| compound | symmetry | case | theory | remark | calculated band gap [eV] | experiment |
|---|---|---|---|---|---|---|
| tetragonal ZnCdSn6Te8 | I4/mmm, no. 139 | - | HSE | - | 0.0 | - |
| Li3AgCu2P2S8 | C2 | - | SCAN | - | 2.1 | - |
| rhombohedral AgCu | R-3m, no. 166 | (11-20) slab, 6.9 Å thick film | r²SCAN | - | 0.0 | - |
| rhombohedral KLiTlSb | R3m, no. 160 | (11-20) slab, 4.7 Å thick film | HSE | - | 1.3 | - |
| hexagonal La2Cu3Ga6 | P-62m, no. 189 | (10-10) slab, 6.6 Å thick film | HSE | - | 0.0 | - |
| orthorhombic ScIn2N3 | Immm, no. 71 | - | HSE | - | 1.9 | - |
| monoclinic InSiTe3 | C2/m, no. 12 | two-dimensional structure, 2-layer | HSE06+D3 | - | 1.3 | - |
| trigonal U2PN2 | P-3m1, no. 164 | - | HSE | - | 0.0 | - |
| orthorhombic Cd4HgS3Se2 | Imm2, no. 44 | - | GW (G₀W₀@r²SCAN) | - | 1.4 | - |
| monoclinic Mn3CuFe2Ge6 | C2/m, no. 12 | - | r²SCAN | - | 0.0 | - |
| rhombohedral In4AlAs3Sb2 | R3m, no. 160 | (11-20) slab, 4.4 Å thick film | HSE | - | 2.0 | - |
| monoclinic AgAsO3 | C2/m, no. 12 | (110) slab, 4.1 Å thick film | HSE | - | 3.1 | - |
| Mn3In2Al | P2/m | - | PBEsol+DMFT | - | 0.0 | - |
| NaPSe3 | P-1 | - | HSEsol | - | 1.8 | - |
| cubic IrPt3 | Pm-3m, no. 221 | (311) slab, 11.7 Å thick film | HSE | - | 0.0 | - |
| orthorhombic MoP2 | Cmc21, no. 36 | (100) slab, 4.7 Å thick film | HSE | - | 0.0 | bulk MoP2 (orthorhombic Cmc21): band gap 0 eV (metallic, no gap) |
| tetragonal Ru2CoCuAl2 | P4/mmm, no. 123 | (101) slab, 8.3 Å thick film | HISS | - | 0.0 | - |
| monoclinic Au3Zn5Cu3 | Cm, no. 8 | - | r²SCAN+SOC | - | 0.0 | - |
| tetragonal TiHg | P4/mmm, no. 123 | (110) slab, 12.7 Å thick film | HISS | - | 0.0 | - |
| Hf4C3N | - | (110) thin film, thickness ≈ 11 Å, indexed as {100} in the underlying cubic cell | EV93 | - | 0.0 | - |
| monoclinic InGaS2 | C2/c, no. 15 | (100) slab, 11.7 Å thick film | r²SCAN | doubtful: the gap is so narrow that the bands may be crossed or inverted | 0.1 | - |
| hexagonal TiZn3 | P63/mmc, no. 194 | (0001) slab, 6.4 Å thick film | r²SCAN | - | 0.0 | - |
| orthorhombic Ni2AuZn | Pmmn, no. 59 | (100) slab, 8.5 Å thick film | r²SCAN | - | 0.0 | - |
| orthorhombic ZrFe2Al | Immm, no. 71 | - | OFR2 | - | 0.0 | - |
| monoclinic Sc10Sb5As3Se2 | Pm, no. 6 | - | BEEF-vdW | - | 0.0 | - |
| monoclinic W2Co3Pt4 | C2/m, no. 12 | - | HSE12 | - | 0.0 | - |
| SrPd2Sb2 | P4/nmm | (100) surface, 9.3 Å film | HSEsol | - | 0.0 | bulk SrPd2Sb2 (CaBe2Ge2 type, P4/nmm): band gap 0 eV (a metal, no gap) |
| tetragonal CoCu8 | I4/mmm, no. 139 | (100) slab, 11.3 Å thick film | HSE | - | 0.0 | - |
| monoclinic Sc2Zr2O7 | C2/m, no. 12 | (110) slab, 5.3 Å thick film | mTASK | - | 5.7 | - |
| orthorhombic BaHfSe3 | Cmcm, no. 63 | (001) slab, 10.4 Å thick film | HISS | - | 2.2 | - |
| VPd3 | P63/mmc | - | LDA | - | 0.0 | - |
| rhombohedral Pd2NiAu | R-3m, no. 166 | (10-10) slab, 5.6 Å thick film | HISS | - | 0.0 | - |